PBEsol run on SnGe4SeTe4 in Cm finished: formation energy = -0.16 eV/atom
rev-vdW-DF2 run on Hf2SSe3 in P3m1 finished: volume = 24.4 Å³/atom
rigid-ion Morse (force field) run on theta-Al2O3 in C2/m, +2% uniaxial strain along [001] finished: volume = 8.9 Å³/atom; vs measured: unstrained Al2O3 (C2/m): volume = 9.37 Å³/atom (diffraction)
SevenNet-0 (machine-learned potential) run on CdTe, -2% biaxial strain in the (001) plane finished: energy relative to the unstrained cell = 2.804 meV/atom, mean in-plane stress, positive in tension = -0.617 GPa
PBEsol run on MgO5Zn4 in I-4m2, +2% biaxial strain in the (110) plane finished: lattice constant a = 3.218 Å, lattice constant c = 23.09 Å, density = 5.089 g/cm³, mean distance to the nearest neighbour = 1.978 Å, shortest distance from O to its first shell of neighbours = 1.972 Å, longest distance from O to its first shell of neighbours = 1.985 Å
PET-MAD-S 1.6 (machine-learned potential) run on AsNNa6 in P-6m2 finished: formation energy = -0.10 eV/atom
WC run on Te in C2/m (remark: doubtful: the k-mesh, or the interpolation on it, may be too coarse) finished: density of states within about 0.4 eV of the Fermi level = 0.451 states/eV per atom
MACE-MPA-0 (machine-learned potential) run on CdCu2O4Sn in P-3m1 finished: lowest optical phonon at the zone centre (negative if imaginary) = 31.22 cm⁻¹